When Mg5ZnO6 (P-6m2) (+2% biaxial strain in the (11-20) plane, other dimensions held) is calculated with HSE06+BSE, the binding energy of the lowest direct exciton is 0.770 eV, the energy of the lowest bright exciton is 3.617 eV and the refractive index at 589 nm with excitons is 1.796.
We ran HSEsol+SOC on IrSi (P4/nmm) and found that its volume is 13.4 Å³/atom. In experiments on IrSi (Pnma), the volume is 13.99 Å³/atom (diffraction).
We ran r2SCAN+rVV10 on SrPb2O2I2 (C2/m, No. 12) ((001) biaxial strain, ε = +3%) (remark: without LO-TO splitting) and found that its highest zone-center phonon is 422 cm-1.
We ran B3PW91 on orthorhombic barium metatitanate (strained +1.12% in shear between [100] and [001]) and found that its calculated smallest direct gap is 4.565 eV. In experiments on unstrained BaTiO3 (tetragonal, P4mm), the smallest direct gap is 3.05 eV (single crystal, 298 K, from k^2 extrapolation, optical absorption edge).
When ordered Ba0.5Sr0.5Cu2O2 (I-4m2, No. 119) is calculated with PET-OMAD-S (machine-learned potential), the transverse speed of sound in a polycrystal is 2.032 km/s and the elastic Debye temperature is 274.3 K.
We ran DFT-PBEsol on Pd4AuCu (P4/mmm) (remark: without LO-TO splitting) and found that its highest zone-center phonon is 237 cm-1.
We ran mBJ on RbSnP (R3m, No. 160) and found that its hole mass (harmonic mean over directions) is 0.587 m_e.
We ran DFT (LDA) on Ti6Zn2C (P-62m, No. 189) and found that its density of states within about 0.2 eV of the Fermi level is 1.289 states/eV per atom.
When Ti4TaV3Mn2 (Amm2, No. 38) is calculated with DFT-PBEsol, the volume is 14.1 Å³/atom.
We ran DFT-HSE06 on D03 trimanganese silicide ([001] axis strained uniaxially by -2.4%) and found that its calculated band gap is 0.00 eV. In experiments on unstrained Mn3Si (Fm-3m), the band gap is 0 eV (a metal, no gap).
We ran DFT-PBEsol on VCuAu2 (I-4m2, No. 119) (remark: not the ground state) and found that its bulk modulus is 166 GPa.
When HInS2 (R3m, No. 160) is calculated with rMGGAC (remark: doubtful: the run may have ended in a false, metastable or unconverged electronic or spin state), the hole mass (harmonic mean over directions) is 1.035 m_e.
We ran PET-OMat-S (machine-learned potential) on InNiSn (P4_2/mmc, No. 131) and found that its shear modulus (Hill average) is 21.19 GPa, its Young's modulus (Hill average) is 58.11 GPa, its elastic constant C11 is 105.3 GPa, its elastic constant C12 is 54.53 GPa, its elastic constant C13 is 57.98 GPa and its elastic constant C33 is 127.2 GPa.
We ran PBEsol on HSE06 bands with spin–orbit coupling on Ti2CN4 (P-3m1) and found that its electron mobility at 300 K (mean over directions) is 26.45 cm²/(V s), its electron mobility at 300 K (in the basal plane) is 36.64 cm²/(V s), its electron mobility at 300 K (along c) is 6.056 cm²/(V s), its hole mobility at 300 K (mean over directions) is 28.66 cm²/(V s), its hole mobility at 300 K (in the basal plane) is 25.84 cm²/(V s) and its hole mobility at 300 K (along c) is 34.28 cm²/(V s).
When NaLiSrBr4 (Cm, No. 8) (at a pressure of 4 GPa) is calculated with DFT-PBEsol, the calculated band gap is 4.01 eV.
We ran DFT-PBEsol on Cs6OTeS (P3m1) and found that its highest zone-centre vibration of the computed cell is 231.0 cm⁻¹.
We ran DFT-PBEsol on NaCuAl2O4 (R-3m, No. 166) (superlattice, 1/1 stacking) and found that its electron effective mass is 0.50 m_e.
We ran r2SCAN+rVV10+SOC on CaPdZn6 (P4/mmm, No. 123) and found that its volume is 17.7 Å³/atom.
When KGaSi (P6_3/mmc, No. 194) is calculated with PET-MAD-S 1.6 (machine-learned potential), the shear modulus (Hill average) is 28.59 GPa, the Young's modulus (Hill average) is 67.92 GPa, the elastic constant C11 is 115.7 GPa, the elastic constant C12 is 28.23 GPa, the elastic constant C13 is 7.21 GPa and the elastic constant C33 is 47.64 GPa.
When BiAsO4 (I41/a) (-1% biaxial strain in the (110) plane) is calculated with DFT (LDA), the volume is 12.4 Å³/atom. Experiment gives unstrained BiAsO4 (I41/a) a volume of 12.58 Å³/atom (diffraction).
When ordered Ga0.5Al0.5P (R3m, No. 160) is calculated with GFN1-xTB (tight binding), the volume is 21.9 Å³/atom.
We ran SCAN+rVV10 on AgAl4Si (P4/mmm, No. 123) and found that its formation energy is 0.02 eV/atom.
We ran DFT-r2SCAN on SrPbHf2S6 (Imm2) and found that its calculated band gap is 1.59 eV.
We ran PBEsol+U on SrGeNb2O8 (C2/m) and found that its calculated smallest direct gap is 3.990 eV.